crystal & symmetry & system & experiment & theory & remark & result \\
\hline
ordered GaTe0.5Se0.5 & - & 2D sheet, +1% biaxial strain in its plane & - & DFT-PBEsol & - & ΔE vs. the undeformed cell 1.418 meV per atom; average in-plane stress σ2D (+ tensile, − compressive) 0.786 N/m \\
zinc-blende MgSe & No. 216 & - & - & DFT-PBE & - & volume 26.9 Å3/atom \\
ordered SrSn0.5Ge0.5F4 & No. 99 & - & - & rVV10 & - & formation energy -3.19 eV per atom \\
ZnSiO3 & No. 62 & - & ZnSiO3 (C2/c): volume 11.05 Å³/atom (diffraction) & DFT-PBE & - & volume 8.6 Å3/atom \\
BaHfCCl & No. 160 & - & - & DFT-PBE & - & volume 20.9 Å3/atom \\
ordered Cs1.5K0.5AgBi & No. 6 & - & - & PET-OMat-S (machine-learned potential) & - & volume 44.3 Å3/atom \\
2H-WS2 & P63/mmc & - & - & r2SCAN+rVV10 & - & c13 10.05 GPa; c33 48.82 GPa; c44 16.02 GPa; ν (Hill average) 0.211 \\
WMoO6 & I4/mmm & - & - & DFT (LDA) & doubtful: it includes the strain energy of another functional's geometry & formation energy -2.34 eV per atom \\